At the DD-r2SCANH level, HfGeSi2O8 (Immm) shows a calculated largest E_g near the Fermi energy of 5.860 eV and a calculated electronic gap between occupied and empty levels of 5.860 eV.
At the DD-r2SCANH level, Si substituting for C in Ag2CO3 (P21/m) (1 in 6) shows a calculated largest E_g near the Fermi energy of 2.336 eV and a calculated electronic gap between occupied and empty levels of 2.336 eV. When undoped Ag2CO3 (monoclinic, P21/m) is measured, the band gap is 2.36 eV (powder, UV-vis diffuse reflectance).
At the GGA-PBEsol level, Te substituting for Zn in LiNbO3-type ZnSnO3 (R3c) (1 in 8) shows a calculated largest E_g near the Fermi energy of 1.011 eV and a calculated electronic gap between occupied and empty levels of 0.000 eV. In the lab, undoped ZnSnO3 (R3c) shows a band gap of 3.4 eV.
At the HSE level, Au substituting for Zn in BaLa2ZnO5 (I4/mcm) (1 in 4) shows a calculated largest E_g near the Fermi energy of 2.680 eV, a calculated electronic gap between occupied and empty levels of 1.427 eV, a total spin moment per cell of 1 Bohr magnetons and a maximum local spin moment of 0.293 Bohr magnetons. In the lab, BaLa2ZnO5 (I4/mcm) shows an optical gap of 4.7 eV (roughly, from a Tauc plot for an indirect gap, at an unstated temperature, by diffuse reflectance, on a powder).
According to DSH, MoNa3O3F3 (R3) has a calculated largest E_g near the Fermi energy of 8.512 eV and a calculated electronic gap between occupied and empty levels of 8.512 eV.
At the HSE12 level, Mg12PSe11 (R3m) shows a calculated largest E_g near the Fermi energy of 2.649 eV, a calculated electronic gap between occupied and empty levels of 0.000 eV and a maximum local spin moment of 0.332 Bohr magnetons.
At the OFR2 level, neutral V_O (site 2 of 3) in Ga4CaSrO8 (Imm2) (28-atom cell) shows a calculated largest E_g near the Fermi energy of 2.710 eV and a calculated electronic gap between occupied and empty levels of 2.710 eV.
At the HSEsol level, Se substituting for S (next to 3 Ba, 2 Ca and 1 Sr) in Ba2SrCaS4 (P2/m) (6.25% Se) shows a calculated largest E_g near the Fermi energy of 2.908 eV and a calculated electronic gap between occupied and empty levels of 2.908 eV.
According to SOGGA11-X, Ti substituting for Bi in LaBiAl2O6 (R3) (1 in 4) (remark: doubtful) has a calculated largest E_g near the Fermi energy of 5.917 eV.
At the B3LYP level, Zn4CdSeTe4 (Cm) shows a calculated largest E_g near the Fermi energy of 2.254 eV and a calculated electronic gap between occupied and empty levels of 2.254 eV.
According to HSE, Al2PAs (C2) has a calculated largest E_g near the Fermi energy of 2.078 eV and a calculated electronic gap between occupied and empty levels of 2.078 eV.
At the HSE level, Ga3Al4P6As (Cm) shows a calculated largest E_g near the Fermi energy of 2.182 eV and a calculated electronic gap between occupied and empty levels of 2.182 eV.
According to HSE06+D3(BJ), beta-TeI (C2/m) has a calculated largest E_g near the Fermi energy of 1.348 eV and a calculated electronic gap between occupied and empty levels of 1.348 eV. Measurements on it find a band gap of 0.78 eV (β, single crystal, thermal gap from conductivity, electrical conductivity vs temperature).
According to GGA-PBEsol, Au_V in lutetium orthovanadate (C2/c) (1 in 4) has a calculated largest E_g near the Fermi energy of 1.120 eV and a calculated electronic gap between occupied and empty levels of 1.120 eV. Experimentally, undoped LuVO4 (I41/amd) has a band gap of 3.79 eV (normal-incidence reflectance maximum).
At the HSE level, a neutral Ti vacancy in CaMg2Ti2O7 (Imm2) (24-atom cell) shows a calculated largest E_g near the Fermi energy of 1.429 eV, a calculated electronic gap between occupied and empty levels of 1.364 eV, a total spin moment per cell of 4 Bohr magnetons and a maximum local spin moment of 0.878 Bohr magnetons.
At the DD-r2SCANH level, NiBiF5 (C2/c) (remark: not the ground state) shows a calculated largest E_g near the Fermi energy of 7.001 eV, a calculated electronic gap between occupied and empty levels of 7.001 eV and a maximum local spin moment of 1.834 Bohr magnetons.